DFT results

| Formula | Space group | Case | observed | Functional | Remark | Result |
|---|---|---|---|---|---|---|
| Fe5B2(131) | Cmmm | - | - | r2SCAN+rVV10 | - | vacuum work function 4.46 eV |
| CdP2 | Pna2_1 | - | - | at 0 K, r2SCAN+rVV10 | - | maximum rij^S 1.89 pm/V; clamped Pockels figure of merit n³r maximised over direction 50.6 pm/V; maximum clamped n³r/ε (ε along the applied field) 4.72 pm/V |
| Tb3Co7Be2 | R-3m | - | - | DFT (r2SCAN) | - | mean atomic volume 14.0 Å³/atom |
| Y2GaS | Cmcm | - | - | Boltzmann equation in r2SCAN+rVV10 | - | r2SCAN BTE coherent share of κ_lat at 300 K 1.14 %; r2SCAN BTE mode-averaged phonon linewidth normalized by frequency at 300 K 1.16 % |
| Cs2WO4(001) | Pnma | - | - | r2SCAN+rVV10 | - | ionization potential 5.72 eV |
| Ga4GeSb2Se | I-4 | - | - | r2SCAN+rVV10 | - | E_form -0.26 eV/atom |
| calcite-type InBO3 | - | - | band gap = 5.4 eV (powder) | an optimally tuned hybrid with spin-orbit coupling | - | calculated band gap 6.00 eV |
| CsPtTl4 | Pmma | - | - | G0W0 from r2SCAN | - | G0W0 quasiparticle lifetime of electrons 2 eV above the Fermi level 6.77 fs; G0W0 electron inelastic mean free path at 2 eV 2.8 nm; G0W0 electron inelastic mean free path at 5 eV 0.9 nm; quasihole lifetime at 2 eV from one-shot GW 7.3 fs; inelastic mean free path (IMFP) of 2 eV holes from G₀W₀ 1.5 nm |
| CaScBi | I4/mmm | - | - | DFT (r2SCAN) | - | hyperbolic bandwidth 0.09 eV; chroma C* 8; L* value 66; redness (a*) -4; b* -6; minimum ħω_p over polarizations 1.01 eV |
| MoPd7 | I4/mmm | - | - | DFT (r2SCAN) | - | mean atomic volume 14.9 Å³/atom |
| Cu3MgV4O14 | P1 | - | - | Boltzmann equation in the hybrid HSE06 | - | proportion of lattice thermal conductivity due to interband phonon tunnelling at 300 K (Boltzmann transport, HSE06) 30.49 %; mean relative phonon linewidth at 300 K (HSE06) 3.7 % |
| LiRuIn2 | Fm-3m | - | volume = 16.69 Å³/atom (diffraction) | DFT (PBEsol) | - | mean atomic volume 16.6 Å³/atom |
| Ag4Mo5O17 | P-1 | - | - | hybrid DFT (HSE06) | - | calculated lowest direct bandgap 3.27 eV; crystallographic density Dx 5.25 g/cm³; signed distance to the hull of all other phases (positive above) -6 meV atom⁻¹ |
| CuNpSe2 | P2_1/c | - | - | hybrid DFT (HSE06) | - | calculated lowest direct bandgap 1.28 eV; calculated energy gap including spin-orbit interaction 1.11 eV |
| La2Hf2O5S2 | I4/mmm | - | - | DFT (r2SCAN) | - | calculated band gap 2.66 eV |
| Nb4CN3 | R-3m | - | - | DFT (r2SCAN) | - | mean atomic volume 10.9 Å³/atom |
| Ag2HgGeTeS3 | Cm | - | - | r2SCAN+rVV10 | - | E_form -0.22 eV/atom |
| Hf2NbAl(111) | Cmcm | - | - | DFT (r2SCAN) | - | γ_surf 2.20 J m-2 |
| Ga4SnSb2Te | I-4 | temperature: 300 | - | r2SCAN+rVV10 | - | max. principal κL (300 K, BTE, r2SCAN) 13.35 W m⁻¹ K⁻¹; direction-averaged phonon thermal conductivity of the isotopically pure crystal at 300 K from the Boltzmann transport equation with r2SCAN 13.25 W m⁻¹ K⁻¹; r2SCAN BTE 4ph share of heat-carrying phonon scattering at T = 300 K 11.8 %; phonon mean free path at which the normalized cumulative κL reaches 0.5 (BTE with r2SCAN, T = 300 K) 164.1 nm; phononic thermal conductivity κph parallel to the crystallographic a axis at 300 K from the BTE at the r2SCAN level 13.35 W m⁻¹ K⁻¹; κph(300 K) parallel to b from the Peierls–Boltzmann equation at the r²SCAN level 13.35 W m⁻¹ K⁻¹ |
| SrBi2O6 | P-31m | - | volume = 15.77 Å³/atom (diffraction) | HSEsol | - | mean atomic volume 15.5 Å³/atom |
| Y2ThCo | Pnma | - | - | DFT (r2SCAN) | - | E_form -0.10 eV/atom |
| YTi2N3 | P-3m1 | - | - | DFT (r2SCAN) | - | ρel-ph (T = 300 K, lowest-resistivity direction) 32.75 uOhm cm |
| Sc2BC2 | I4/mmm | - | - | DFT (r2SCAN) | - | mean atomic volume 11.8 Å³/atom |
| Ca4MnO5 | C2/m | - | - | DFT (r2SCAN) | - | calculated band gap 2.74 eV |
| chalcopyrite MgSiAs2 | - | temperature: 600, carriers: electrons, doping: 19 | MgSiAs2 (I-42d): band gap = 1.83 eV | r2SCAN's bands with HSE06's correction to the gap (with spin-orbit coupling) | - | calculated energy gap including spin-orbit interaction 1.73 eV |
| Ca4Sb2Te | I-42d | - | - | DFT (r2SCAN) | - | E_form -1.44 eV/atom |
| Ruddlesden–Popper Sr3V2O7 | - | - | - | DFT (r2SCAN) | the magnetic order is undecided | largest site-resolved magnetic moment 0.81 Bohr magnetons; saturation magnetization 0.16 T; modulus of the electron spin polarization P(EF) 100 %; min(E_non-FM) − EFM 0.0 meV per magnetic atom |
| BaTbCuO2(BO3) | P4bm | - | - | r2SCAN+U | 4f levels left out | calculated band gap 1.34 eV |
| CdInSbTe | R3m | - | - | DFT (r2SCAN) | - | ε∞ (r2SCAN) 10.96 |
| ZnBeO2 | Pna2_1 | - | - | hybrid DFT (HSE06) | - | magnetization M 0.00 μ_B/atom |
| Tl6IO12 | R-3 | - | - | r2SCAN, intrinsic part, bands filled at 300 K | - | unconventional spin Hall conductivity (r²SCAN, spin polarisation along the spin flow) 3 ħ/e S/cm; r2SCAN SHC 1 ħ/e S/cm |
| Sr3CaO4(100) | Imm2 | - | - | DFT (r2SCAN) | - | γ_surf 0.70 J m-2 |